Calculated properties

| formula | space group | measured | method | result |
|---|---|---|---|---|
| KBaYS3 | C2/m | - | DFT-HSE06 | computed VBM–CBM gap 3.24 eV |
| (001) Pd₃Si₂ surface | P2₁/m, monoclinic | - | DFT-r2SCAN | surface energy γ 0.89 J/m^2 |
| calcite-type VBO₃ | R3̄c, rhombohedral | saturation moment per atom 0.362 μB (single crystal, static magnetisation) | r2SCAN+U+rVV10 | largest site-resolved magnetic moment 1.60 μB; magnetization 0.52 T; energetic preference for ferromagnetism over the lowest-lying alternative ordering 7 meV per magnetic atom |
| Mo₂TaB₃O₁₂ | I4₁/amd, tetragonal | - | r2SCAN+U | mean linear CTE at room temperature (r2SCAN+U, full QHA) 3.0 ppm/°C; degree of cancellation of the positive thermal expansivity contribution by negative-γ phonon modes at room temperature (Hubbard-corrected r2SCAN) 7 %; relaxation strength for thermoelastic damping at room temperature from r²SCAN+U 2.22 parts per thousand |
| AlCo₂Ge₂ | P4/nmm, tetragonal | - | r2SCAN+rVV10 | frequency increase Δω of the highest Raman mode on a linear contraction of 1% 19.9 cm^-1 |
| (202̄1) Ga₅Be₂Ti₈Hf₁₂Sb₉ surface | P6̄2m, hexagonal | - | DFT-PBEsol | surface energy γ 1.76 J/m^2 |
| Ba2Pb | Fm-3m | - | DFT-HSE06 | computed Eg^dir 0.48 eV; mass density 5.21 g/cc; ΔE vs. competing phases 52 meV atom⁻¹ |
| Mg2InN | P63/mmc | - | DFT-r2SCAN | atomic volume 18.0 Å3/atom |
| NbBiBa₂O₆ | R3̄, rhombohedral | - | DFT-HSE06 | atomic volume 15.6 Å3/atom |
| CaSrNaGeN₃ | C2/m, monoclinic | - | r2SCAN, with faces that a learned potential relaxed and DFT didn't | formation energy of a 5 nm nanoparticle from MLIP-relaxed slabs (no DFT relaxation) -0.586 eV/atom |
| MoSc₃N₄ | P2/c, monoclinic | - | DFT-HSE06 | computed VBM–CBM gap 1.28 eV |
| V₂Mg₃O₈ | R3̄m, rhombohedral | - | phonons at Γ and the response to a field (r2SCAN) | εs (AMSET input) 8.7; effective PO phonon energy ħω_PO 77 meV |